HfZrB (P2/m) was studied in MACE-MPA-0 (machine-learned potential), where its volume equals 16.6 Å3/atom.
WIr4Ag3 (I4/mmm) was studied in PET-OMat-S (machine-learned potential), where its G_VRH equals 80.13 GPa, its VRH Young's modulus equals 211.7 GPa, its C11 equals 291.1 GPa, its C12 equals 159.1 GPa, its C13 equals 155.4 GPa and its C33 equals 254.3 GPa.
When unstrained CdTe (F-43m) is measured, the volume is 34.01 Å³/atom (diffraction). rock salt CdTe (biaxially strained by -0.75% in the (110) plane) was studied in MS-B86bl, where its volume equals 27.8 Å3/atom.
TlICl6 (R-3m, No. 166) was studied in DFT (PBEsol), where its formation energy equals -0.42 eV/atom.